r2SCAN-L gives Ca$_6$Al$_2$C in C2/m a density of states within about 0.2 eV of the Fermi energy of 1.192 states/eV per atom.

HSE gives ordered HgSn$_{0.5}$Si$_{0.5}$As$_2$ in I$\bar{4}$2m a bulk modulus of 62 GPa.

GGA-PBEsol predicts that FeNi$_4$Ge$_3$ in P4/mmm has a bulk modulus of 167 GPa.

r²SCAN gives Zr$_2$Pb$_2$CGe$_3$ in Pmm2 a ρ of 6.516 g/cc, a mean nearest-neighbor separation of 2.539 angstrom, a lattice parameter along the a axis of 3.390 angstrom, a unit-cell edge length b of 4.591 angstrom, a c of 13.54 angstrom and a mean Zr-site bond distance (CN = 4) of 2.565 angstrom.

LDA predicts that Pb$_4$CdTe$_5$ in R$\bar{3}$m has a volume per atom of 30.9 Å³/atom.

HISS+SOC gives Ba2InPO6 in Fm-3m a volume per atom of 12.0 Å³/atom.

r²SCAN gives Ca$_2$IrB in R3m a density of states within about 0.2 eV of the Fermi energy of 0.540 states/eV per atom, a directionally averaged bare plasma frequency of 4.019 eV, a bare in-plane plasma frequency ω$_p$,ab of 4.604 eV, a Drude plasma frequency for light polarized along c of 2.461 eV, a ρ$_{0λ}$ averaged over transport directions of 16.46 10⁻¹⁶ Ω m² and a (ρλ)_ab of 12.95 10⁻¹⁶ Ω m².

HSE gives rhombohedral BaBiO$_3$ (remark: without LO-TO splitting) an ω$_{max}$(Γ) of 576 cm-1. Experimentally, BaBiO3 (breathing-distorted perovskite, C2/m) has a highest zone-centre phonon of 565 cm⁻¹ (Raman scattering).

SOGGA predicts that Ga$_2$AlBN$_4$ in P$\bar{4}$2m (under biaxial strain of -0.75% in the (001) plane) has a computed minimum direct energy gap of 2.914 eV.

BLYP gives KLi$_2$P in R3m a ΔH$_f$ of -0.70 eV per atom.

r²SCAN predicts that Nb$_6$GePt in Pm$\bar{3}$ has a ΔH$_f$ of -0.37 eV per atom.

HSE predicts that AlB2-type ScB2 in P6/mmm (-1.6% biaxial strain in the (0001) plane) has a density of states within about 0.2 eV of the Fermi energy of 0.225 states/eV per atom, a Fermi-surface average of v$_F$ of 7.434 10⁵ m/s, a strain energy per atom of 9.295 meV atom⁻¹ and an average of the two in-plane principal stresses (tension taken as positive) of -9.640 GPa.

SevenNet-0 (machine-learned potential) gives Na5H4Cl in Immm a G$_H$ of 10.64 GPa, a modulus of elasticity (Hill average) of 27.56 GPa, a Poisson's ratio (Hill) of 0.294, a longitudinal wave velocity of the polycrystalline aggregate of 4.859 km s⁻¹, a transverse elastic wave velocity in the polycrystal of 2.623 km s⁻¹ and an elastic Debye temperature θ$_D$ of 341.9 K.

HSE gives NaIn$_2$SbTe$_2$ in I$\bar{4}$m2 a volume per atom of 37.5 Å³/atom.

SevenNet-0 (machine-learned potential) gives MgY$_2$O$_4$ in Cmce a frequency of the lowest Γ-point optical mode (negative values denote imaginary frequencies) of -140.6 cm-1.

r2SCAN+D3(BJ)-ATM predicts that TaSbO$_5$ in P4/n has a computed band gap of 2.88 eV.